ScAg3Sb2S6 (R-3, #148) | r2SCAN+rVV10 | magnetic moment: 0.0 Bohr magnetons per atom
B5AsP4 (I-4m2) | r2SCAN+rVV10 | magnetic moment: 0.0 Bohr magnetons per atom
Al2GaHf (I4/mmm, #139) | DFT (r2SCAN) | E_form: -0.5 eV per atom
OsMoB4 (Pmma, #51) | DFT (r2SCAN) | E_form: -0.4 eV per atom
Pb4InZr27Ba4 (Cmm2, #35) | DFT (r2SCAN) | compression modulus: 40 GPa
Sr7Sn23Sb2O32 (P1) | hybrid DFT (HSE06) | calculated E_g (with SOC): 1.44 eV | energy relative to competing phases: 115 meV per atom
Bi7BeCuPd15 (P1, #1) | DFT (r2SCAN) | mass density: 11.93 g/cm³ | energy relative to competing phases: 76 meV per atom | cohesive energy: 3.76 eV per atom | electronic density of states at the Fermi level N(E_F): 0.38 per eV per atom
BeB2 (Cmcm) | DFT (r2SCAN) | G-modulus: 171 GPa | Young's modulus: 387 GPa [experimental value: BeB2 (phase not stated): shear modulus = 154 GPa (ceramic, contains small amount of Be2B, density 2.25 g/cm3)]
WSiO5 (C2/c, #15) | DFT (r2SCAN) | atomic volume: 13 Å^3/atom
InHg2Au2Pd11Sb2 (Cmmm, #65) | DFT (r2SCAN) | G-modulus: 30 GPa | Young's modulus: 84 GPa
ZnCdO2 (I-42d, #122) | hybrid DFT (HSE06) | magnetic moment: 0.0 Bohr magnetons per atom
PdTi2AsTe2 (R-3m), (01-15) surface | DFT (r2SCAN) | surface energy per unit area: 0.4 J/m²
Zr2MoCN (P4/nmm), (001) surface | DFT (r2SCAN) | surface energy per unit area: 1.7 J/m²
(110)-oriented OsRuP4 surface (P2/m, #10) | r2SCAN+rVV10 | E_vac − E_F: 5.1 eV
IrRu2W (Cmcm, #63), wavelength: 633, thickness: 10 | DFT (r2SCAN) | yellowness (b*): -1 | chroma in the L*a*b* color space: 2 | fraction of incident solar radiation absorbed by a flat surface: 37 % | visible light transmittance of a film 10 nm thick: 9 % | photon-energy span of the hyperbolic band: 0.00 eV | variation of reflectance R with polarisation at 633 nm: 6 points
Al4Sc2Be2O11 (C2/c, #15) | DFT (r2SCAN) | calculated E_g: 4.8 eV
Ta2ZrC3 (C2/c, #15) | DFT (r2SCAN) | G-modulus: 217 GPa | Young's modulus: 525 GPa
Pd8InB (P3m1) | DFT (r2SCAN) | magnetic moment: 0.0 Bohr magnetons per atom
Y4Rh3O4(OH)2Se2S2 (P-3m1) | r2SCAN+D4 | magnetic moment: 0.0 Bohr magnetons per atom
BaAg2SiSe4 (Ama2) | r2SCAN+rVV10 | magnetic moment: 0.0 Bohr magnetons per atom
ZnCdTh2As2N2 (P2/m, #10) | r2SCAN+rVV10 | magnetic moment: 0.0 Bohr magnetons per atom
Laves phase Bi2Cs | r2SCAN+rVV10 | atomic volume: 38 Å^3/atom
Si24O48(O2) (I-4m2) | DFT (r2SCAN) (remark: the magnetic order is undecided) | maximum local magnetic moment: 0.57 μB | μ_0M_s: 0.02 T | E(lowest non-FM order) − E(FM): 0.0 meV per magnetic atom
Na3AsSe3 (P213, #198) | hybrid DFT (HSE06) | calculated E_g: 2.8 eV
Ba3Si4 (Cmcm, #63) | DFT (r2SCAN) | mass density: 3.90 g/cm³ | energy relative to competing phases: 57 meV per atom | cohesive energy: 4.00 eV per atom | electronic density of states at the Fermi level N(E_F): 0.10 per eV per atom
HfSc2HgS6 (C2/m, #12) | HSEsol | E_form: -1.7 eV per atom
Rb2GaTaSe3S2 (C2) | r2SCAN+rVV10 | magnetic moment: 0.0 Bohr magnetons per atom
FeCoAl2 (I4/mmm), (112) surface | DFT (r2SCAN) | surface energy per unit area: 2.1 J/m²
Ti2CN (R-3m) | DFT (r2SCAN) | G-modulus: 208 GPa | Young's modulus: 501 GPa [experimental value: Ti2CN (alloy, Fm-3m): Young's modulus = 430 GPa (sound velocity)]
Zr18Zn17N36 (P3m1, #156), interstitial hydrogen atom | DFT (r2SCAN) | binding energy of an extra hydrogen atom to the host lattice: 2.23 eV | relaxation volume of one H interstitial: 0.2 Å^3 | M_tot(host cell + one H atom) − M_tot(host cell): 0.00 μB
RuTi2O6 (P42/mnm, #136) | DFT (r2SCAN) | maximum local magnetic moment: 1.10 μB | μ_0M_s: 0.00 T | E(lowest non-FM order) − E(FM): -15 meV per magnetic atom
CdTl2GeS4 (I-42m, #121) | DFT (r2SCAN) | calculated E_g: 1.3 eV